Simulation summary

## Ta2AlSn3 (space group Fmm2, No. 42)
PET-OMat-S (machine-learned potential) results
formation energy from the elements: 0.1 eV/atom

## ordered In0.25Al0.75Sb0.5As0.5 (space group Amm2, No. 38)
HISS results
remark: without LO-TO splitting
top zone-centre optical mode: 358 1/cm

## Ca2Cu2SbAs (space group P-6m2)
DFT-PBEsol results
lowest Γ-point phonon frequency excluding acoustic modes (imaginary reported as negative): 50.68 1/cm

## ZrIr2Pd (space group P4/mmm, No. 123)
DFT (r2SCAN) results
formation energy from the elements: -0.7 eV/atom

## InAl4PAs4 (space group Imm2)
hybrid DFT (HSE06) results
cell parameter a: 4.044 Å
lattice parameter b: 4.044 Å
unit-cell parameter c: 28.64 Å
density ρ: 3.924 g/cm³
mean nearest-neighbour (NN) spacing: 2.459 Å

## Pb2SnSSe2 (space group P-3m1, No. 164), (10-10) in-plane biaxial strain of +1%
PET-MAD-S 1.6 (machine-learned potential) results
atomic volume: 28 Å^3/atom

## ordered Sc0.8In0.2N (space group Immm, No. 71)
hybrid DFT (HSE06) results
atomic volume: 12 Å^3/atom

## La3MnN (space group P4/mmm, No. 123)
DFT-PBEsol results
atomic volume: 23 Å^3/atom

## wurtzite GaN, +2.4% [1-100] uniaxial strain
Stillinger-Weber (force field) results
strain energy per atom: 5.744 meV per atom
axial stress under uniaxial loading (tensile positive): 6.737 GPa

## Mg2TiO4 (space group Pbam, No. 55)
SCAN0 results
theoretical lowest direct bandgap: 5.348 eV

## PdCu2Sn2 (space group P-6m2, No. 187)
DFT (LDA) results
formation energy from the elements: -0.1 eV/atom

## RbK2LaBr6 (space group R3, No. 146)
r2SCAN+D3(BJ) results
remark: doubtful
direction-averaged hole mass mh (harmonic mean): 8.181 m₀

## trigonal Li2ZrF6
DFT-PBEsol results
atomic volume: 11 Å^3/atom
expt.: volume = 11.09 Å³/atom (diffraction)

## AuInSn2 (space group P4mm)
HISS+SOC results
remark: doubtful: it relaxed to a cell whose proportions differ from the given one's by over 8%
D(E) averaged from about 0.2 eV below to about 0.2 eV above EF: 0.387 states/eV per atom
average vF: 10.17 10⁵ m/s

## Ca2SnGeSe4 (space group P2/m), -2.25% biaxial strain in the (001) plane, other dimensions held
DFT (LDA) results
strain energy per atom: 10.48 meV per atom
direction-averaged in-plane stress σip (positive for tension): -3.213 GPa

## Au4In7Pd (space group P-43m, No. 215)
DFT-PBEsol results
atomic volume: 22 Å^3/atom

## Ru2RhPt (space group P2/m, No. 10)
MS-PBEl results
remark: doubtful: it includes the strain energy of another functional's geometry
formation energy from the elements: 0.0 eV/atom

## MgCd4Se5 (space group R3m), +2.4% biaxial strain in the (0001) plane, other dimensions held
DFT (LDA) results
strain energy per atom: 11.65 meV per atom
direction-averaged in-plane stress σip (positive for tension): 2.716 GPa

## VMoSi3Ge (space group Cm), +1.5% biaxial strain in the (100) plane
DFT-PBEsol results
lowest Γ-point phonon frequency excluding acoustic modes (imaginary reported as negative): 177.4 1/cm

## La3RuZn2 (space group P4/mmm, No. 123), under biaxial strain of -2.4% in the (001) plane, other dimensions fixed
hybrid DFT (HSE06) results
remark: without LO-TO splitting
top zone-centre optical mode: 145 1/cm

## ZrVB4 (space group P6/mmm, No. 191)
rVV10 results
atomic volume: 9 Å^3/atom

## ordered Hf0.5Zr0.5O2 (space group Pmn2_1, No. 31), +3% [100] uniaxial strain
PET-OMAD-S (machine-learned potential) results
strain energy per atom: 6.625 meV per atom
axial stress under uniaxial loading (tensile positive): 7.091 GPa

## awaruite (Ni3Fe), -3% uniaxial deformation along [110], cell otherwise fixed
hybrid DFT (HSE06) results
magnetic moment per atom: 1.5 μB/atom
expt.: unstrained Ni3Fe (Pm-3m): saturation moment per atom = 1.183 μB (magnetic induction)

## Rh3Cu (space group P4/mmm)
HSE03 results
theoretical electronic band gap: 0.0 eV